Simulation summary

[PBEsol] scheelite LiLuF4(101) surface, t_film = 9.2 Å (remark: doubtful: the cell's symmetry or starting geometry may have kept it from a lower structure): surface formation energy = 1.01 J/m2
[mTASK] scheelite ScVO4: calculated maximum gap around the Fermi energy = 3.333 eV, calculated highest occupied to lowest unoccupied eigenvalue gap = 3.333 eV; vs observed: ScVO4 (I41/amd): optical gap = 3.49 eV (77 K, lowest band of the luminescence excitation spectrum)
[LDA] monoclinic PtPdNi3 (C2/m, #12): electronic density of states near the Fermi level (within about 0.4 eV) = 1.580 states/eV per atom, spin polarisation near the Fermi level = -51.06 %, largest local spin magnetic moment μ_spin = 0.755 Bohr magnetons
[HISS] cubic FeRhCoGa(110) surface (F-43m, #216), t_film = 6.2 Å (remark: doubtful: the cells may be in different spin or electronic states, so their differences needn't come from the stated change): net magnetic moment μ = 1.36 Bohr magnetons per atom
[r2SCAN+D3(BJ)] rhombohedral K2NaSbCl6 (R3, #146), neutral antisite Sb on the Cl sublattice (site 1 of 2), periodic cell with 30 atoms: calculated maximum gap around the Fermi energy = 1.413 eV, calculated highest occupied to lowest unoccupied eigenvalue gap = 1.413 eV
[optB88-vdW] monoclinic Sr2CuP2O8 (C2/m, #12) (remark: not the ground state): net magnetic moment μ = 0.02 Bohr magnetons per atom
[DD-RSH-CAM] orthorhombic Na2Ca2C3O9 (Amm2, #38), B on the C site (site 1 of 2), 1 in every 6 substituted (remark: doubtful): calculated maximum gap around the Fermi energy = 5.380 eV, calculated highest occupied to lowest unoccupied eigenvalue gap = 5.380 eV; vs observed: undoped Na2Ca2C3O9 (Amm2): optical gap = 6.05 eV (powder, UV cutoff edge in diffuse reflectance)
[r2SCAN+SOC] Zr3NbC2N2 (R-3m) (remark: doubtful: it includes the strain energy of another functional's geometry): enthalpy of formation = -1.45 eV/atom
[PET-OMAD-S (machine-learned potential)] rhombohedral La2Sc3 (R-3m, #166), Lu on the Sc site (next to 3 La and 9 Sc), 1 in every 21 substituted: substitution energy E_sub = -0.32 eV
[HSE06] MgZn2N2 (P-3m1): average volume per atom = 10.9 Å³ per atom
[PET-OMAD-S (machine-learned potential)] monoclinic Ge5Si (C2/m, #12): Debye temperature from elastic constants = 342.4 K
[PBEsol] tetragonal CaWO4 (I41/a, #88), Mn on the Ca site, 1 in every 8 substituted: cell spin magnetic moment = 5 Bohr magnetons, largest local spin magnetic moment μ_spin = 4.422 Bohr magnetons
[PBEsol] tetragonal RuRh4Al5(101) surface (P4/mmm, #123), t_film = 11.7 Å: electronic density of states near the Fermi level (within about 0.2 eV) = 0.431 states/eV per atom
[BEEF-vdW] Mg2YSnN (P4/mmm), neutral Sn-on-Y antisite, 30-atom cell: electronic density of states near the Fermi level (within about 0.4 eV) = 0.161 states/eV per atom
[PBEsol] CoTeI, neutral I vacancy in a sheet, 36-atom cell: workfunction = 4.91 eV
[HSE06] tetragonal Sc3ZnAl2(101) surface (P4/mmm, #123), t_film = 12.5 Å: workfunction = 3.77 eV
[r2SCAN+SOC] trigonal SrAgCu2Sb2 (P-3m1, #164): electronic density of states near the Fermi level (within about 0.4 eV) = 0.391 states/eV per atom
[r2SCAN] rhombohedral TaW2Mo2(0001) surface (R-3m, #166), t_film = 4.6 Å: average nearest-neighbour interatomic distance = 2.476 Å, film thickness t from the outermost nuclear positions = 3.140 Å, minimum atomic pair distance r_min = 2.411 Å
[optB88-vdW] monoclinic Ta2WGe3Si3 (C2, #5): calculated band-gap energy = 0.00 eV
[PET-OMat-S (machine-learned potential)] rhombohedral KMg2Zn2Bi3 (R-3m, #166): polycrystalline shear modulus in the Voigt-Reuss-Hill approximation = 12.34 GPa, E_Hill = 31.41 GPa, elastic stiffness constant C11 = 52.91 GPa, elastic stiffness constant C12 = 16.55 GPa, elastic stiffness constant C13 = 11.37 GPa, elastic stiffness constant C33 = 31.08 GPa
[r2SCAN] tetragonal Rh5Pt4(001) surface (I4/mmm, #139), t_film = 3.8 Å: electronic density of states near the Fermi level (within about 0.2 eV) = 1.701 states/eV per atom
[PET-OMat-S (machine-learned potential)] monoclinic CdSnBeSe3 (P21/m, #11): bulk modulus B = 25 GPa
[HSE06] trigonal MgCd2S2Te(11-20) surface (P3m1, #156), t_film = 6.4 Å: calculated smallest valence-to-conduction band gap at the same k-point = 2.595 eV
[PET-OMat-S (machine-learned potential)] rhombohedral Ag2Cu7 (R-3, #148) (remark: without LO-TO splitting): highest-frequency Γ mode without LO–TO splitting = 218 cm-1